GGA-PBE predicts that WReO6 [P4/mmm] (+1.5% biaxial strain in the (110) plane) has a volume per atom of 14.1 Å³ per atom.
WC gives a 2D sheet of lead dichloride a calculated minimum direct energy gap of 3.585 eV.
GGA-PBE gives KNaNiF<sub>4</sub> [Fmm2] (+1% isotropic strain within the (110) plane) a volume per atom of 14.7 Å³ per atom.
GGA-PBE predicts that Ba<sub>2</sub>HfZrO<sub>6</sub> [P4/mmm] has a VRH shear modulus G of 99.16 GPa, an E<sub>Hill</sub> of 244.5 GPa, an elastic stiffness coefficient c<sub>11</sub> of 296.8 GPa, an elastic stiffness coefficient c<sub>12</sub> of 80.58 GPa and an elastic stiffness coefficient c<sub>13</sub> of 80.49 GPa.
LDA gives Sb<sub>2</sub>SeTe<sub>2</sub> [R3m] a volume per atom of 29.4 Å³ per atom. When Sb2SeTe2 (R-3m) is measured, the volume is 30.32 Å³/atom (302 K, diffraction).
GGA-PBEsol gives TaNbW<sub>2</sub> [P2/m] a DOS within ~0.4 eV of E<sub>F</sub> of 0.690 states/eV per atom.
PW91 gives hexagonal cadmium selenide (uniaxial ε_[0001] = +1%, ε<sub>⊥</sub> = 0) a calculated minimum direct energy gap of 0.457 eV. In experiments on unstrained CdSe (P63mc), the band gap is 1.74 eV (300 K).
PBE+D3(BJ) gives bismuth(III) telluride [R-3m] a volume per atom of 33.6 Å³ per atom. When it is measured, the volume is 33.95 Å³/atom (diffraction).
RPBE gives HfZr<sub>3</sub>O<sub>8</sub> [Amm2] a calculated minimum direct energy gap of 4.221 eV.
optB88-vdW gives NaPb [P4/mmm] (remark: doubtful: it relaxed to a cell whose proportions differ from the given one's by over 8%) a volume per atom of 29.5 Å³ per atom. When NaPb (I41/acd) is measured, the volume is 31.04 Å³/atom (diffraction).
GGA-PBEsol predicts that MnFeNi<sub>6</sub> [P4/mmm] (+1.2% isotropic strain within the (110) plane) has a volume per atom of 10.9 Å³ per atom.
PET-OMat-S (machine-learned potential) predicts that AuPdNi2 [I-4m2] has a bulk modulus of 171 GPa.